| Formula | Symmetry | System | experiment | Method | Remark | Result |
|---|---|---|---|---|---|---|
| monoclinic Mg2TiSn3O10 | No. 8 | +1.5% biaxial strain in the (001) plane | - | LDA | - | average in-plane stress (tensile positive) 4.718 GPa |
| monoclinic Hg2ZnTe3 | No. 5 | +2% biaxial strain in the (100) plane | - | revPBE | - | theoretical smallest valence-to-conduction band gap at the same k-point 0.848 eV |
| tetragonal AlNbO4 | No. 88 | - | - | SevenNet-l3i5 (machine-learned potential) | - | min. optical phonon freq. at Γ (imag. as negative) 157.9 1/cm |
| CsBiF6 | R-3 | +1% biaxial strain in the (0001) plane | - | GW (G0W0@PBE) | - | theoretical smallest valence-to-conduction band gap at the same k-point 6.492 eV |
| monoclinic KSbO2 | No. 15 | - | - | HSE06@PBE | - | theoretical VBM–CBM gap 2.9 eV |
| CoPtNi | Imm2 | +2% biaxial strain in the (001) plane, other dimensions held | - | LDA | - | total magnetic moment per atom 0.9 μB/atom |
| tetragonal TaPdGe | No. 129 | - | - | r2SCAN | - | mass density 11.82 g cm⁻³; average nearest-neighbor distance ⟨dNN⟩ 2.618 angstrom; lattice parameter along the a axis 3.874 angstrom; lattice constant c 6.742 angstrom; mean bond length between the Ta site and its 12 nearest neighbours 2.814 angstrom |
| rhombohedral KNbO3 | R3m | started as R3m | KNbO3 (P4mm): volume = 12.98 Å³/atom (diffraction) | SevenNet-0 (machine-learned potential) | - | volume per atom 14 Å^3/atom |
| YHg | Fm-3m | - | - | r2SCAN | - | mass density 8.397 g cm⁻³; average nearest-neighbor distance ⟨dNN⟩ 3.059 angstrom; lattice parameter along the a axis 6.118 angstrom; shortest interatomic distance involving Hg 3.059 angstrom |
| rhombohedral InGaO3 | No. 155 | -0.75% biaxial strain in the (10-10) plane | - | PBE | - | min. optical phonon freq. at Γ (imag. as negative) 124.8 1/cm; average electronic part of the relative permittivity 4.905; orientationally averaged refractive index in the long-wavelength limit 2.215 |
| β-Ge3N4 | No. 176 | - | Ge3N4 (Fd-3m): highest zone-centre phonon = 854 cm⁻¹ (polycrystal, Raman) | LDA | without LO-TO splitting | top zone-centre optical mode 909 1/cm |
| trigonal ordered AlSe0.75S0.25 | No. 156 | +1% uniaxial strain along [11-20] | - | GW (G0W0@PBE) | - | theoretical smallest valence-to-conduction band gap at the same k-point 3.272 eV |
| LiAlO2 | R3m | at 4.5 GPa | LiAlO2 (P41212) at ambient pressure: volume = 10.43 Å³/atom (345 K, diffraction) | PBE+D3(BJ) | - | volume per atom 9 Å^3/atom |
| InAlN2 | R3m | at 1.5 GPa | - | CHGNet 0.3.0+D3(BJ) (machine-learned potential) | - | volume per atom 13 Å^3/atom |
| rhombohedral Mo6Al7 | No. 166 | -0.8% uniaxial strain along [11-20] | - | SevenNet-0 (machine-learned potential) | - | volume per atom 15 Å^3/atom |
| rhombohedral ordered AlAs0.5Sb0.5 | No. 160 | +3% uniaxial strain along [11-20] | - | SevenNet-0 (machine-learned potential) | without LO-TO splitting | top zone-centre optical mode 310 1/cm |
| MoS3 | - | 2D sheet | - | PBEsol | doubtful | EA 5.6 eV |
| AuBr | I41/amd | - | - | PBE+D3 | - | hole effective mass (harmonic mean over directions) 0.741 m_e |
| HfZrSnSe6 | - | 2D sheet, +1.5% biaxial strain in its plane | - | PBEsol | - | strain energy per atom 4.225 meV per atom; mean in-plane stress (σxx + σyy)/2 (negative in compression) 1.101 N/m |
| orthorhombic ordered Zr0.75Ti0.25S2 | No. 38 | - | - | PBEsol | - | formation energy per atom -1.4 eV atom⁻¹ |
| trigonal ordered MoS0.25Se1.75 | No. 156 | -3.6% biaxial strain in the (0001) plane | - | PBE+D3(BJ) | - | volume per atom 18 Å^3/atom |
| AuCu3Sn4 | C2/m | +1.5% shear strain between [010] and [100] | - | PET-OMAD-S (machine-learned potential) | - | strain energy per atom 0.504 meV per atom; shear stress 0.548 GPa |
| bcc Cr | - | - | volume = 11.99 Å³/atom (diffraction) | r2SCAN | - | volume per atom 11 Å^3/atom |
| trigonal ZrMoSe3Te | No. 156 | -0.8% biaxial strain in the (0001) plane | - | r2SCAN | - | D(E) averaged from about 0.2 eV below to about 0.2 eV above EF 0.357 states/eV per atom |